Task: estimate the HSE06 result for MgCu2SnTe3Se (Cm).
Answer: computed band gap 0.9 eV

Q: What does HSE06 give for GdRbS2 (R-3m)?
A: The computed band gap is 3.0 eV.
Experimentally, GdRbS2 (R-3m) has a band gap of 3.86 eV (doped, band edge in photoluminescence excitation).

Q: What does EV93 give for Mn3Ge (I4/mmm) (-0.5% biaxial strain parallel to (100)) (remark: not the ground state)?
A: The computed band gap is 0.0 eV.
Experimentally, unstrained Mn3Ge (phase not stated) has a band gap of 0 eV (a metal, no gap).

Q: What does PBEsol give for Ga2Al5P4As3 (R3m) (at the lattice parameters of Ga2Al5P4Sb3)?
A: The computed band gap is 0.8 eV.